Calculated properties

Formula; Symmetry; measured; Functional; Remark; Magnetic moment per atom [μB/atom]
CsCl-type ZrRu; -; -; PBEsol; -; 0.00
Ba3NiTa2O9; P-3m1; -; HSEsol; in its own antiferromagnetic order; 0.00
tetragonal Cr5B3; I4/mcm, tetragonal; -; PBE+D3; -; 0.00
A15 Nb3Au; -; -; rVV10; -; 0.00
C15 GdFe2; Fd-3m; net moment = 1.31 μB/atom (at 5 K, by SQUID magnetometry, on a polycrystal); r2SCAN+D4; -; 1.12
Pt; Fm-3m; -; r2SCAN; -; 0.00
Mn2ZnAs2; P-3m1; -; HSEsol; in its own antiferromagnetic order; 0.00
hexagonal Ni2P; P-62m, hexagonal; -; LAK; -; 0.00
hexagonal Eu9MgB20O41S2; P63/m, hexagonal; -; revPBE; -; 0.78
rhombohedral NiCO3; R-3c, rhombohedral; -; optB86b-vdW; in its own antiferromagnetic order; 0.00
jamesonite (Pb4FeSb6S14); -; -; revPBE+D3; "D3 may have made this false; in its own antiferromagnetic order"; 0.00
trigonal Ce2O3; P-3m1, trigonal; -; revPBE; -; 0.40
Heusler Cu2MnIn; -; saturation moment per atom = 1.01 μB (L2_1 (Heusler), per Mn atom, from saturation magnetisation at 0 K, magnetic measurements); HSEsol; -; 1.10
orthorhombic NaFeO2; Pna21, orthorhombic; NaFeO2 (R-3m): saturation moment per atom = 1.25 μB (in a saturating field, pulsed-field magnetization to 25 T); AM05; in its own antiferromagnetic order; 0.00
rutile-type FeF2; -; "FeF2 (amorphous): saturation moment per atom = 1.3 μB (film, approximate; saturated at high field, below 21 K, magnetization)"; r2SCAN; in its own antiferromagnetic order; 0.00
cubic Ni2MnGa; Fm-3m, cubic; saturation moment per atom = 1.05 μB; HSE06; -; 1.50
Heusler Ru2MnSi; Fm-3m; -; HSE06; in its own antiferromagnetic order; 0.00
orthorhombic SmCrO3; -; -; AM05; "in its own antiferromagnetic order; 4f moments left out"; 0.00
δ-MoN; P63mc; -; revPBE+D3; -; 0.00
KEuGeS4; P21; -; rVV10; -; 0.86
rock-salt EuS; Fm-3m, cubic; net moment = 3.5 μB/atom (roughly, at a low temperature, by SQUID magnetometry, on a sintered polycrystal); RPBE; -; 3.50
LuCo3; R-3m; -; r2SCAN+D4; -; 1.05
D022 TaPd3; I4/mmm; -; revPBE+D3; -; 0.00
GdB6; Pm-3m; -; r2SCANh; in its own antiferromagnetic order; 0.00